## CuSi2V2 (Immm)
r2SCAN meta-GGA results
maximum local moment m_max: 0.91 μ_B
saturation magnetization: 0.00 T
absolute value of the spin polarization at E_F: 0.0 %
energy gain of the FM state over the most stable alternative spin configuration: -28 meV per magnetic atom

## HInTi3 (Pm-3m)
r2SCAN meta-GGA results
remark: the magnetic order is undecided
maximum local moment m_max: 0.22 μ_B
saturation magnetization: 0.01 T
absolute value of the spin polarization at E_F: 3 %
energy gain of the FM state over the most stable alternative spin configuration: 1 meV per magnetic atom

## LiFe2Si (Pmmn)
r2SCAN meta-GGA results
maximum local moment m_max: 2.67 μ_B
saturation magnetization: 0.00 T
absolute value of the spin polarization at E_F: 0.0 %
energy gain of the FM state over the most stable alternative spin configuration: -56.4 meV per magnetic atom

## Mo2NaS4 (Pnnm)
r2SCAN meta-GGA results
remark: the magnetic order is undecided
maximum local moment m_max: 0.25 μ_B
saturation magnetization: 0.00 T
absolute value of the spin polarization at E_F: 0.0 %
energy gain of the FM state over the most stable alternative spin configuration: -2 meV per magnetic atom

## Cr2NiS2Se2 (C2/m)
r2SCAN meta-GGA results
maximum local moment m_max: 2.70 μ_B
saturation magnetization: 0.00 T
energy gain of the FM state over the most stable alternative spin configuration: -43.7 meV per magnetic atom

## BaCrH3 (Pm-3m)
r²SCAN+rVV10 results
maximum local moment m_max: 3.22 μ_B
saturation magnetization: 0.79 T
absolute value of the spin polarization at E_F: 3 %
energy gain of the FM state over the most stable alternative spin configuration: 132.5 meV per magnetic atom

## B30Ba6Na23 (P4mm)
r2SCAN meta-GGA results
remark: the magnetic order is undecided
maximum local moment m_max: 0.15 μ_B
saturation magnetization: 0.01 T
absolute value of the spin polarization at E_F: 5 %

## CsNi2Te2 (I4/mmm)
r2SCAN meta-GGA results
maximum local moment m_max: 0.53 μ_B
saturation magnetization: 0.00 T
absolute value of the spin polarization at E_F: 0.0 %
energy gain of the FM state over the most stable alternative spin configuration: -9 meV per magnetic atom

## dimanganese trioxide (Mn2O3) (C2/c)
r²SCAN+U results
maximum local moment m_max: 3.29 μ_B
saturation magnetization: 0.00 T
energy gain of the FM state over the most stable alternative spin configuration: -15 meV per magnetic atom
experimental value: Mn2O3 (Pbca): ordered moment = 3.1 μB (for Mn, 2 K, neutron powder diffraction)

## HOTh (F-43m)
r²SCAN+rVV10 results
remark: the magnetic order is undecided
maximum local moment m_max: 0.09 μ_B
saturation magnetization: 0.13 T
absolute value of the spin polarization at E_F: 23 %

## palladium(III) chloride (PdCl3) (Immm)
r²SCAN+rVV10 results
maximum local moment m_max: 0.18 μ_B
saturation magnetization: 0.02 T
absolute value of the spin polarization at E_F: 53 %

## hexagonal argentous oxide
r2SCAN meta-GGA results
remark: the magnetic order is undecided
maximum local moment m_max: 0.24 μ_B
saturation magnetization: 0.09 T
absolute value of the spin polarization at E_F: 46 %
energy gain of the FM state over the most stable alternative spin configuration: 3 meV per magnetic atom